diiron phosphide (Pnma) was studied in GGA-PBEsol, where its magnetic moment per atom equals 0.50 Bohr magnetons per atom. In experiments on Fe2P (hexagonal Fe2P type, P-62m), the saturation moment per atom is 0.9567 μB (magnetisation).
O₈Ti₂VW (Pmmm) (-1% uniaxial strain along [100]) was studied in PW91, where its magnetic moment per atom equals 0.17 Bohr magnetons per atom.
NbO₆RuSr₂ (I4/m) (-1.5% biaxial strain in the (001) plane, other dimensions held) was studied in GGA-PBEsol, where its magnetic moment per atom equals 0.10 Bohr magnetons per atom.
Within LDA, MnCo (Pm-3m) (+3% biaxial strain in the (111) plane, other dimensions held) is found to have a magnetic moment per atom of 2.00 Bohr magnetons per atom.
Fe₂PdRh (P4/mmm) was studied in GGA-PBEsol (remark: not the ground state), where its magnetic moment per atom equals 1.66 Bohr magnetons per atom.
Within r²SCAN, ClMn₂N (R3̄m) (remark: not the ground state) is found to have a magnetic moment per atom of 2.42 Bohr magnetons per atom.
CoNi₅O₆ (P3̄m1) was studied in AM05, where its magnetic moment per atom equals 0.08 Bohr magnetons per atom.
Within GGA-PBE, MnPd (Pm3̄m) (on the lattice of NiMn) is found to have a magnetic moment per atom of 2.12 Bohr magnetons per atom.
Within GGA-PBE, Rb5MnGe8 (R-3m) is found to have a magnetic moment per atom of 0.29 Bohr magnetons per atom.
Within MS2, CoAl (P63/mmc) is found to have a magnetic moment per atom of 0.37 Bohr magnetons per atom.
zircon-type thulium vanadate (-2% uniaxial strain along [110]) was studied in GGA-PBE, where its magnetic moment per atom equals 0.33 Bohr magnetons per atom.
Within GGA-PBE, CCrNTi (P4/mmm) (remark: not the ground state) is found to have a magnetic moment per atom of 0.59 Bohr magnetons per atom.
Within r²SCAN, BaCaF₆Mn (Aea2) is found to have a magnetic moment per atom of 0.00 Bohr magnetons per atom.
Within optB86b-vdW, VPt3Se8 (P-3m1) is found to have a magnetic moment per atom of 0.14 Bohr magnetons per atom.
Within r²SCAN, CoMg₃Mn₃O₈ (C2/m) is found to have a magnetic moment per atom of 0.29 Bohr magnetons per atom.
A-type praseodymium(III) oxide (-1.5% uniaxial strain along [1-100]) was studied in GGA-PBE, where its magnetic moment per atom equals 0.80 Bohr magnetons per atom.